Simulation summary

r²SCAN+SOC predicts that Y2ZrN3 (space group No. 164) has an E_form of -1.98 eV per atom.

rVV10 gives Pt2SeS3 (space group No. 164) a mean atomic volume of 19.9 Å³ per atom.

DFT-PBEsol predicts that In4Co4BiSb3 (space group No. 215) (uniaxial strain ∥ [110]: +1%) (remark: without LO-TO splitting) has a maximum zone-center phonon frequency (no LO-TO splitting) of 199 1/cm.

DFT-r2SCAN predicts that MgPbSeS (space group No. 1) has a lowest zone-center optical phonon frequency (negative if imaginary) of 22.46 1/cm.

DFT-PBEsol gives B20 manganese silicide (+2.25% equibiaxial strain in (001)) a density of states within about 0.2 eV of the Fermi energy of 0.675 states/eV per atom, a spin polarisation in the vicinity of the Fermi level of -43.47 %, a largest on-site spin moment of 0.984 Bohr magnetons, a strain energy of 15.86 meV per atom and a ⟨σ∥⟩ (tension positive) of 9.732 GPa. Measurements on unstrained MnSi (cubic B20, P213) find an ordered moment of 0.4 μB (for Mn, 0 K).

MACE-MPA-0 (machine-learned potential) predicts that BaSrCa2O2S2 (space group No. 156) has a K0 of 46 GPa.

HISS gives Pd3Si (space group No. 221) (remark: without LO-TO splitting) a maximum zone-center phonon frequency (no LO-TO splitting) of 250 1/cm.

HISS gives TaAgZnIn (space group No. 99) (same cell size and shape as ZrAgZnIn) a calculated VBM–CBM gap of 0.00 eV.

SevenNet-l3i5 (machine-learned potential) predicts that LiNa2CuO2 (space group I4/mmm) has a C44 of 13.08 GPa, a ν_VRH of 0.270, a longitudinal sound velocity vl (polycrystalline) of 5.193 km/s, a polycrystalline shear wave velocity of 2.916 km/s and a θD from elastic constants of 398.0 K.

PET-OMat-S (machine-learned potential) predicts that ScBiV2O8 (space group No. 119) has a K0 of 126 GPa.

DFT-HSE06 gives Ta3Pd2 (space group I4/mmm) a density of states within about 0.2 eV of the Fermi energy of 0.510 states/eV per atom.

HISS predicts that K3LuBrCl5 (space group P1) has a me* of 0.45 m_e.

TASK predicts that SrCuCl4 (space group No. 140) (remark: not the ground state) has a calculated VBM–CBM gap of 0.72 eV.

DFT (LDA) predicts that InSbTeO6 (space group P312) (remark: doubtful: it relaxed to a cell whose proportions differ from the given one's by over 8%) has a lowest zone-center optical phonon frequency (negative if imaginary) of 62.20 1/cm.

optB88-vdW predicts that SnAlSe (space group P4/nmm) has a density of states within about 0.2 eV of the Fermi energy of 0.386 states/eV per atom.

PBEsol+D3(BJ)+SOC predicts that wurtzite magnesium selenide has a mean atomic volume of 25.3 Å³ per atom.